DFT results

K2LaIO6 (space group P-31c); r²SCAN; net spin moment: 0.0 Bohr magnetons per atom
Cs2 Fe1 O5 P1 (space group Cc); r²SCAN+U; volume: 20 Å³/atom
Ga1 Ta1 Zn1 (space group P4_122); r²SCAN; mass density: 11.83 g cm⁻³; energy above the convex hull of competing phases: -23 meV per atom; cohesive energy of the solid: 4.34 eV per atom; electronic density of states at the Fermi level N(EF): 0.08 per eV per atom
alpha-NaMnO2 (space group C2/m); r²SCAN+U+rVV10; E_form: -2.0 eV per atom
Cs1 F6 Fe1 Mn1 (space group Imma); r²SCAN+U; volume: 17 Å³/atom
K2 O6 Os1 Ta1 (space group P6_3/mmc); r²SCAN; volume: 13 Å³/atom
Eu1 Li2 P2 Sr1 (space group P-3m1); r²SCAN; net spin moment: 1.2 Bohr magnetons per atom
B2 Si2 U1 (space group C2/m); r²SCAN; net spin moment: 0.0 Bohr magnetons per atom
BaZnSi (space group P-6m2); GGA-PBEsol; volume: 26 Å³/atom [experiment: BaZnSi (P63/mmc): volume = 26.90 Å³/atom (diffraction)]
Li2 O6 Ru1 Sb1 (space group Pnn2); r²SCAN; site magnetic moment (max.): 1.53 μ_B; μ_0M_s: 0.00 T; energy change from FM to the most stable non-FM ordering: -34 meV per magnetic atom
F1 O1 Sb1 (space group P2_1/c); GGA-PBE; volume: 18 Å³/atom [experiment: F1 O1 Sb1 (Pnma): volume = 16.62 Å³/atom (diffraction)]
Cl8 Nb1 Si1 (space group C2/m); r²SCAN+rVV10; volume: 26 Å³/atom